r2SCAN+rVV10 gives a tetragonal TiNi2Cu(1 1 0) slab [P4/mmm] (d_slab = 6.4 Å) a density of states within about 0.2 eV of the Fermi energy of 0.469 states/eV per atom.
HSE06 predicts that the (10-10) surface of YCuPb [P63mc] (7.9 Å film) has a density of states within about 0.2 eV of the Fermi energy of 0.392 states/eV per atom.
r²SCAN predicts that a (100) film of LaAg4Al2 (about 10 Å thick (on the ordered crystal's own axes), with Au for the outermost Ag) (remark: doubtful) has a density of states within about 0.2 eV of the Fermi energy of 0.500 states/eV per atom.
r²SCAN gives a rhombohedral TiIr2RhAl4(11-20) slab [R-3m] (d_slab = 8.5 Å) (remark: not the ground state) a density of states within about 0.2 eV of the Fermi energy of 0.504 states/eV per atom and a DOS spin polarization near E_F of 1.95 %.
PBEsol gives a trigonal MoRuIrO6(11-20) slab [P3m1] (d_slab = 6.9 Å) (remark: doubtful) a density of states within about 0.2 eV of the Fermi energy of 0.340 states/eV per atom, a DOS spin polarization near E_F of 31.88 % and a maximum site-projected spin moment of 0.885 μB.
r²SCAN predicts that rhombohedral Mg3Ni2In2 [R-3m] has a density of states within about 0.2 eV of the Fermi energy of 0.318 states/eV per atom.
r²SCAN gives an orthorhombic YZr5Zn6(0 0 1) slab [Immm] (d_slab = 7.1 Å) a density of states within about 0.2 eV of the Fermi energy of 1.094 states/eV per atom.
r2SCAN+rVV10 predicts that a tetragonal Zr2Co2Al(1 0 0) slab [P4/mbm] (d_slab = 3.4 Å) has a density of states within about 0.2 eV of the Fermi energy of 0.628 states/eV per atom.
MS-B86bl predicts that a monoclinic MgCdTe2(0 1 0) slab [C2/m] (d_slab = 10.5 Å) (remark: doubtful) has a density of states within about 0.2 eV of the Fermi energy of 0.222 states/eV per atom.
HISS predicts that tetragonal Zr2Rh2Au [P4/mbm] has a density of states within about 0.2 eV of the Fermi energy of 0.540 states/eV per atom.
r²SCAN gives the (010) surface of Sc2AgGa2 [C2/m] (4.2 Å film) a density of states within about 0.2 eV of the Fermi energy of 1.012 states/eV per atom.
r2SCAN+D3(BJ)-ATM predicts that the (010) surface of Ca2Zn3In [Cm] (4.5 Å film) has a density of states within about 0.2 eV of the Fermi energy of 0.674 states/eV per atom.
HSE06 gives rhombohedral La2NiCuO6 [R-3] a density of states within about 0.2 eV of the Fermi energy of 0.235 states/eV per atom.
r²SCAN predicts that cubic RhIn2 [Fm-3m] has a density of states within about 0.2 eV of the Fermi energy of 0.492 states/eV per atom and an average Fermi velocity of 8.926 10⁵ m/s.
PBEsol predicts that L21 Ni2MnIn has a density of states within about 0.2 eV of the Fermi energy of 0.672 states/eV per atom, an average Fermi velocity of 4.646 10⁵ m/s, a DOS spin polarization near E_F of -32.52 % and a maximum site-projected spin moment of 3.463 μB. Measurements on Ni2MnIn (Fm-3m) find an ordered moment of 3.7 μB (for Mn, 15 K, XMCD).
HISS gives a tetragonal Hf3Zr2C5(1 1 0) slab [I4/mmm] (d_slab = 4.6 Å) a density of states within about 0.2 eV of the Fermi energy of 0.047 states/eV per atom.
LDA gives a (110)-cut slab of Y3Zn2Ga (about 8 Å thick, with indium in place of the outermost gallium) a density of states within about 0.2 eV of the Fermi energy of 0.824 states/eV per atom.
HSE12 gives a tetragonal Sc2HfP2(1 0 0) slab [P4/mbm] (d_slab = 13.8 Å) a density of states within about 0.2 eV of the Fermi energy of 0.472 states/eV per atom.
HSE06 gives a monoclinic Nb5In2(1 0 0) slab [C2/m] (d_slab = 14.9 Å) a density of states within about 0.2 eV of the Fermi energy of 0.586 states/eV per atom.
HSE06 gives hexagonal VSi2 a density of states within about 0.2 eV of the Fermi energy of 0.376 states/eV per atom.
HSE12s gives a tetragonal BaCa(1 0 0) slab [P4/nmm] (d_slab = 11.7 Å) a density of states within about 0.2 eV of the Fermi energy of 1.127 states/eV per atom.
r2SCAN+D3(BJ)-ATM gives the (11-20) surface of Ti3InS6 [R-3] (11.6 Å film) a density of states within about 0.2 eV of the Fermi energy of 0.383 states/eV per atom.
HSE06 gives a hexagonal Ti2TaZn6(10-10) slab [P6/mmm] (d_slab = 18.9 Å) a density of states within about 0.2 eV of the Fermi energy of 0.509 states/eV per atom.
PBEsol gives a (110)-cut slab of HfPt2Au (about 12 Å thick, with silver in place of the outermost gold) a density of states within about 0.2 eV of the Fermi energy of 0.360 states/eV per atom.
HSEsol gives a monoclinic MnNi4Ge(1 0 0) slab [C2/m] (d_slab = 15.0 Å) a density of states within about 0.2 eV of the Fermi energy of 0.258 states/eV per atom, a DOS spin polarization near E_F of 1.72 % and a maximum site-projected spin moment of 3.889 μB.
BEEF-vdW predicts that a hexagonal ZrAuIn(10-10) slab [P-62m] (d_slab = 18.7 Å) has a density of states within about 0.2 eV of the Fermi energy of 0.755 states/eV per atom.
LDA predicts that a tetragonal Zr2MoCu(1 1 0) slab [P4/mmm] (d_slab = 9.4 Å) has a density of states within about 0.2 eV of the Fermi energy of 1.042 states/eV per atom.
r2SCAN+SOC predicts that monoclinic Mo5Ag [P2/m] has a density of states within about 0.2 eV of the Fermi energy of 0.573 states/eV per atom.
HSE06 predicts that a cubic IrRhAl2(1 1 0) slab [Fm-3m] (d_slab = 10.5 Å) has a density of states within about 0.2 eV of the Fermi energy of 0.297 states/eV per atom.
HSE06 gives a cubic La3Sb(1 1 1) slab [Pm-3m] (d_slab = 8.5 Å) a density of states within about 0.2 eV of the Fermi energy of 1.133 states/eV per atom.
r²SCAN predicts that the (100) surface of CaMnFeGe2 [I-4m2] (3.9 Å film) has a density of states within about 0.2 eV of the Fermi energy of 0.464 states/eV per atom, a DOS spin polarization near E_F of 32.67 % and a maximum site-projected spin moment of 3.452 μB.
PBEsol predicts that trigonal HfTaN2 [P-3m1] has a density of states within about 0.2 eV of the Fermi energy of 0.404 states/eV per atom and an average Fermi velocity of 4.970 10⁵ m/s.